First-principles data

| Compound | Symmetry | Case | observed | Theory | Remark | ω_max(Γ) [cm-1] |
|---|---|---|---|---|---|---|
| CuPt-ordered InP₀.₅As₀.₅ | - | - | - | PBE | without LO-TO splitting | 291 |
| half-Heusler TiCoSb | F-43m | -2.4% uniaxial strain along [110] | unstrained TiCoSb (half-Heusler, F-43m): highest zone-centre phonon = 264 cm⁻¹ (300 K, Raman spectroscopy) | PBEsol | without LO-TO splitting | 276 |
| Y₃CF₅ | P6̄2m | - | - | SevenNet-l3i5 (machine-learned potential) | without LO-TO splitting | 425 |
| PdPtTe₂ | P3̄m1 | - | - | MACE-MPA-0 (machine-learned potential) | without LO-TO splitting | 139 |